First-principles data

## BC8 Ge
DFT-PBEsol results
lattice parameter along the a axis: 6.949 Å
observed: a = 6.932 Å (BC8, 298 K, metastable, recovered from high pressure, powder X-ray diffraction)

## SeSn2Te (R-3m)
DFT-r2SCAN results
lattice parameter along the a axis: 4.382 Å
lattice parameter c: 21.41 Å
density: 6.211 g/cm³
average nearest-neighbor distance ⟨dNN⟩: 3.064 Å
minimum interatomic distance: 3.030 Å

## rock-salt CTi (Fm-3m)
DFT-PBE results
lattice parameter along the a axis: 4.332 Å
density: 4.892 g/cm³
average nearest-neighbor distance ⟨dNN⟩: 2.166 Å
minimum interatomic distance: 2.166 Å
observed: a = 4.328 Å (B1 (NaCl), MC_x), density = 4.938 g/cm³ (NaCl type, theoretical (from lattice))

## Sb4Se3Te3 (P-1), P substituting for Se (3-fold site), 1 in 9
PBE+D3(BJ) results
lattice parameter along the a axis: 4.123 Å
b-axis lattice constant: 7.120 Å
lattice parameter c: 10.00 Å
mean dopant-site bond length (CN = 3): 2.643 Å
relative variation of the volume per atom: -1.294 %

## Cd2O4Zr (Fd-3m)
DFT-PBE results
lattice parameter along the a axis: 9.351 Å

## CrF4Na (P2/m)
DFT-PBEsol results
lattice parameter along the a axis: 5.012 Å
b-axis lattice constant: 3.053 Å
lattice parameter c: 5.016 Å
density: 3.271 g/cm³
average nearest-neighbor distance ⟨dNN⟩: 1.950 Å
average bond length from Na to its 6 closest atoms: 2.275 Å

## Al3Ni2 (R-3m), point defect Pd(Ni), doped with 7.14% palladium
DFT-PBE results
lattice parameter along the a axis: 2.793 Å
lattice parameter c: 30.87 Å
mean dopant-site bond length (CN = 12): 2.714 Å
relative variation of the volume per atom: 1.093 %

## Pb5S2Se3 (C2/m), point defect Al(Pb) (next to 3 S and 3 Se), 1 in every 15 substituted
DFT-PBE results
lattice parameter along the a axis: 14.22 Å
b-axis lattice constant: 4.320 Å
lattice parameter c: 10.66 Å
mean dopant-site bond length (CN = 6): 2.671 Å
relative variation of the volume per atom: -1.139 %

## C2N3Nb2Ti3 (R3m)
DFT-PBE results
lattice parameter along the a axis: 3.071 Å
lattice parameter c: 37.89 Å

## HfTi2VO8 (Pm)
DFT-PBEsol results
lattice parameter along the a axis: 6.012 Å
b-axis lattice constant: 3.771 Å
lattice parameter c: 9.064 Å

## Al3N7Sc4 (R-3m), point defect Zn(Al) (site 2 of 2), doped with 11.1% zinc
DFT-r2SCAN results
lattice parameter along the a axis: 3.074 Å
lattice parameter c: 52.23 Å
mean dopant-site bond length (CN = 6): 2.209 Å
relative variation of the volume per atom: 0.965 %

## Pb4CdSnTe6 (P-3m1)
DFT-PBE results
lattice parameter along the a axis: 4.580 Å
lattice parameter c: 22.37 Å

## Bi2O2BrCl (Imma), Cd substituting for Bi (site 2 of 2), 1 in 8
PBE+D3(BJ) results
lattice parameter along the a axis: 5.494 Å
b-axis lattice constant: 5.506 Å
lattice parameter c: 15.68 Å
mean dopant-site bond length (CN = 4): 2.397 Å
relative variation of the volume per atom: -0.549 %

## cotunnite-type CaH2
DFT-r2SCAN results
lattice parameter along the a axis: 5.895 Å
b-axis lattice constant: 3.559 Å
lattice parameter c: 6.772 Å
observed: a = 5.97, b = 3.602, c = 6.834 Å (150 K, diffraction, on the paper's own axes)

## BiLa2 (I4/mmm)
DFT-PBEsol results
lattice parameter along the a axis: 4.626 Å
lattice parameter c: 18.33 Å
density: 8.240 g/cm³
average nearest-neighbor distance ⟨dNN⟩: 3.323 Å
minimum interatomic distance: 3.271 Å

## CdLiPt3Zn3 (P-4m2)
DFT-PBEsol results
lattice parameter along the a axis: 3.778 Å
lattice parameter c: 8.146 Å

## cubic PdSe2, point defect Bi(Se), doped with 12.5% bismuth
rVV10 results
lattice parameter along the a axis: 6.409 Å
mean dopant-site bond length (CN = 4): 2.749 Å
relative variation of the volume per atom: 3.476 %

## AlGaIn2O6 (R3), point defect Sn(Al), 1 in every 4 substituted
DFT-PBE results
lattice parameter along the a axis: 5.331 Å
lattice parameter c: 14.00 Å
mean dopant-site bond length (CN = 6): 2.111 Å
relative variation of the volume per atom: 4.042 %

## B2 CoSi
DFT-PBE results
lattice parameter along the a axis: 2.785 Å

## SnSi5Ge6 (P3m1), Bi substituting for Si (site 2 of 5), 1 in 20
DFT-PBEsol results
lattice parameter along the a axis: 4.025 Å
lattice parameter c: 19.59 Å
mean dopant-site bond length (CN = 4): 2.700 Å
relative variation of the volume per atom: 1.969 %

## Li2NbO6Ta (R3), point defect Ni(Li) (site 1 of 2), 1 in every 8 substituted
DFT-r2SCAN results
lattice parameter along the a axis: 5.137 Å
lattice parameter c: 13.89 Å
mean dopant-site bond length (CN = 6): 2.097 Å
relative variation of the volume per atom: 0.501 %

## C54 Si2Ti (Fddd), point defect Sb(Si), 4.17% Sb doping, +2.4% biaxial strain in the (001) plane
DFT-PBE results
lattice parameter along the a axis: 4.919 Å
b-axis lattice constant: 8.463 Å
lattice parameter c: 8.565 Å
mean dopant-site bond length (CN = 10): 2.811 Å
relative variation of the volume per atom: 0.623 %

## Al9NbTi2 (C2/m), point defect Hf(Ti), 1 in every 6 substituted
DFT-PBEsol results
lattice parameter along the a axis: 9.421 Å
b-axis lattice constant: 3.827 Å
lattice parameter c: 11.48 Å
mean dopant-site bond length (CN = 12): 2.848 Å
relative variation of the volume per atom: 0.977 %

## Al2AsGa2PSb2 (Pm)
DFT-PBE results
lattice parameter along the a axis: 7.256 Å
b-axis lattice constant: 4.189 Å
lattice parameter c: 7.271 Å
angle β between the conventional lattice vectors a and c: 109.3 degrees